Computed values

Crystal & Symmetry & experimental value & Method & Result \\
\hline
Heusler LiPd$_{2}$Ge & Fm$\bar{3}$m & band gap 0 eV (a metal, no gap) & r2SCAN & computed bandgap 0.00 eV \\
monoclinic Ba2 Pt6 Sb1 Si1 & C2/m & - & r2SCAN & distance between the nearest platinum and silicon atoms 2.42 Å; distance between the nearest platinum and antimony atoms 2.65 Å; distance between the nearest barium and platinum atoms 3.20 Å \\
Mg2PdGa & P21/m & - & r2SCAN & density of states at the Fermi energy 0.30 per eV per atom \\
NiRuSi & Pnma & - & r2SCAN & average Bader volume per Ni atom 10.8 Å^3; average Bader volume per Ru atom 15.0 Å^3; average Bader volume per Si atom 9.8 Å^3 \\